Calculated properties

NbW4CrN6 [P-6m2], spins alternating (0001) planes by DFT-HSE06 -> mean density of states in a window of roughly ±0.4 eV centred on EF 0.338 states/eV per atom, highest spin magnetic moment among all atomic sites 3.744 μB
tetragonal Co2 Pd1 Pt1 [P4/nmm, #129] by DFT (LDA) -> mean density of states in a window of roughly ±0.2 eV centred on EF 0.968 states/eV per atom, spin polarization P close to the Fermi level -54.17 %, G_VRH 120.8 GPa, Young's modulus (Voigt–Reuss–Hill average) 313.5 GPa, elastic stiffness constant C11 470.2 GPa, elastic stiffness constant C12 118.1 GPa
tetragonal Co1 Fe2 Pd1 [I4/mmm, #139], in the unit cell of Fe2CoNi by DFT-PBEsol -> local orbital moment on the most magnetic species 0.047 μB
monoclinic Br2 Cl4 H1 Os1 [C2/m, #12], biaxial ε∥ = -1%, (100) plane by HSE06+D3 -> volume 26.7 Å³/atom
orthorhombic Ge3 Hf1 [Cmcm, #63] by DFT-HSE06 (remark: doubtful: it includes the strain energy of another functional's geometry) -> enthalpy of formation -0.28 eV per atom
monoclinic C2H6Zn [P2_1/c, #14] by SCAN+rVV10 -> computed band gap 4.63 eV
tetragonal Li1 Rb1 Se1 [P4/nmm, #129], ε = +2.4% along [100], all other strain components zero by DFT-PBEsol -> energy difference ΔE with respect to the unstrained lattice 1.938 meV per atom, uniaxial stress (tension positive) 1.048 GPa
monoclinic C2 N2 O6 S2 [C2/c, #15] by r2SCAN+D3(BJ) -> lattice parameter along the a axis 6.762 Å, length of lattice vector b 7.857 Å, c 11.62 Å, ρ 2.295 g/cm3, mean nearest-neighbour distance 1.351 Å, cell angle beta (conventional cell) 96.07 deg
Ti3Ru2Ir [I4/mmm], I4/mmm order with 56% unlike pairs by rSCAN (remark: doubtful: it includes the strain energy of another functional's geometry) -> enthalpy of formation -0.86 eV per atom
hexagonal Al2 La1 Li3 [P6/mmm, #191], -0.5% [11-20] uniaxial strain by DFT-HSE06 -> volume 21.5 Å³/atom
monoclinic O6 U1 V2 [C2/m, #12] by MACE-MPA-0 (machine-learned potential) -> bulk modulus K 153 GPa
rhombohedral F2 H1 K1 [R-3m, #166] by DFT-HSE06 -> computed band gap 8.67 eV
Mn2CoGe [P4/mmm], +1.5% biaxial strain in the (001) plane by DFT (LDA) -> magnetization M 1.43 Bohr magnetons per atom [experiment: unstrained Mn2CoGe (F-43m): saturation moment per atom = 0.7475 μB (polycrystal, 5 K, SQUID)]
orthorhombic Al1 As3 Ga4 Sb2 [Imm2, #44], under 0.5 GPa pressure by DFT-HSE06 -> lattice parameter along the a axis 4.139 Å, length of lattice vector b 4.140 Å, c 29.17 Å, ρ 5.143 g/cm3, mean nearest-neighbour distance 2.520 Å, shortest Al nearest-neighbour distance 2.477 Å
tetragonal Ba2 Cd1 F2 Se2 [P-4m2, #115] by DFT-r2SCAN -> lattice parameter along the a axis 4.290 Å, c 9.546 Å, ρ 5.511 g/cm3, mean nearest-neighbour distance 2.665 Å
orthorhombic Ag1 F2 [Cmce, #64], biaxial ε∥ = +0.5%, (010) plane by optB88-vdW -> mean density of states in a window of roughly ±0.2 eV centred on EF 0.573 states/eV per atom